Li$_{2}$Bi$_{2}$Se$_{3}$S (space group Imm2, no. 44), (100) facet, 14.0 Å thick by LDA → electron affinity 4.4 eV
cubic boron arsenide by r2SCAN+D3(BJ) → volume 14 Å³/atom [lab value: volume 13.63 Å³/atom (diffraction)]
AlGaAs2 (space group Cm), (010) surface, 9.9 Å film by rSCAN (remark: doubtful: it includes the strain energy of another functional's geometry) → surface energy 0.7 J/m2
ScGe$_{2}$SbTe$_{5}$ (space group P3m1, no. 156), tin atom occupying an antimony lattice site, 1-in-4 replacement by LDA (remark: doubtful: it includes the strain energy of another functional's geometry) → substitution energy -0.3 eV
tetragonal tungsten trioxide (space group P4/ncc, no. 130), (100) facet, 5.3 Å thick by PBE → ionization potential 8.5 eV
Ca$_{2}$PtZn (space group Amm2, no. 38), (010) facet, 8.4 Å thick by PBE → mean distance to the nearest neighbour 2.735 Å, distance between the film's outermost nuclei 6.481 Å, shortest distance between two atoms 2.533 Å
SnSO$_{4}$ (stannous sulfate) (space group Pnma, no. 62), freestanding sheet, 1L nanosheet by LDA → ionization potential 8.0 eV
ZrSSe (space group C2/m, no. 12), freestanding sheet, thickness of 2 layers by r2SCAN+D3(BJ) → electron affinity 5.2 eV